Calculated properties

compound  symmetry  system  functional  mean atomic volume [A^3/atom]  lab value
silica (SiO2)  No. 154  under an applied pressure of 9 GPa  CHGNet 0.3.0 (machine-learned potential)  11  SiO2 (P3221) at ambient pressure: volume 12.55 Å³/atom (diffraction)
CuCrAsI  No. 160  -  CHGNet 0.3.0 (machine-learned potential)  25  -
InAl5N6  Cm  -  revTPSS  11  -
ordered GaTe0.25Se0.25S0.5  No. 156  -  DFT (LDA)  24  -
VSn2S6  P-3m1  -2% uniaxial strain along [11-20]  PBE+D3(BJ)  20  -
Si2GeSn  Cm  -1.2% uniaxial strain along [100]  DFT (LDA)  23  -
InGaAl2P4  R3m  -  PBE+D3  22  -
beryllium chloride (BeCl2)  No. 225  -  CHGNet 0.3.0+D3(BJ) (machine-learned potential)  16  BeCl2 (Ibam): volume 22.58 Å³/atom (diffraction)
Zr3MoSi4  No. 6  -  MACE-MPA-0 (machine-learned potential)  17  -
tetragonal La4310  -  under biaxial strain of -0.8% in the (001) plane  PET-OMat-S (machine-learned potential)  12  unstrained La4Ni3O10 (Cmce): volume 12.16 Å³/atom (diffraction)
ordered Mg0.25Cd0.25Zn0.5Se  No. 6  -  DFT-PBEsol  25  -
ordered Hf0.25Zr0.25Ti0.5GeSi  No. 5  uniaxial strain ∥ [100]: +1.2%  CHGNet 0.3.0 (machine-learned potential)  17  -
SnSiGe2O8  P-1  -  SevenNet-0 (machine-learned potential)  10  -
Ho2Cr2O7  No. 88  -  PBE+U  11  -
α-calcium fluoride  -  -  r2SCAN+rVV10  13  volume 13.59 Å³/atom (diffraction)
δ-WN  P-6m2  -  LAK  10  volume 10.23 Å³/atom (diffraction)
ZnSe  P63/mmc  -  r2SCAN+rVV10  19  ZnSe (F-43m): volume 22.76 Å³/atom (diffraction)
Ir5Ni3Ge4  No. 25  -  DFT-PBEsol  13  -
wurtzite magnesium oxide  No. 186  -  DFT-PBEsol  12  MgO (Fm-3m): volume 9.34 Å³/atom (296 K, diffraction)
SnTiO3  Imma  -  DFT-r2SCAN  12  -
B2 AlCo  No. 221  -  PW91  12  -
Ba2Ru2N3F3  Fmm2  +0.8% uniaxial strain along [100]  PET-OMAD-S (machine-learned potential)  19  -
bismuth antimonide (BiSb)  No. 160  -  DFT-PBE  35  -
RhNiAl2  No. 123  under an applied pressure of 1.5 GPa  DFT-PBEsol  12  -
GaSb  I-4m2  at 1.5 GPa  DFT-r2SCAN  23  -
RbAu3Se2  P-3m1  +3.6% biaxial strain in the (0001) plane  DFT-PBEsol  29  unstrained RbAu3Se2 (P-3m1): volume 28.17 Å³/atom (diffraction)
Cd4Se3Te  P3m1  -  DFT-PBEsol  30  -
ordered Sn0.5Ge0.5Se0.5Te0.5  No. 26  under biaxial strain of -1% in the (100) plane  DFT (LDA)  26  -
KNbO2S  No. 99  -  PET-OMat-S (machine-learned potential)  19  -
NbSi5C6  No. 156  under biaxial strain of +1.6% in the (0001) plane  DFT-PBEsol  11  -
SnSi  F-43m  -3% biaxial strain in the (111) plane  GFN1-xTB (tight binding)  27  -
Sc2Ge2Se5  No. 164  -  optB88-vdW  24  -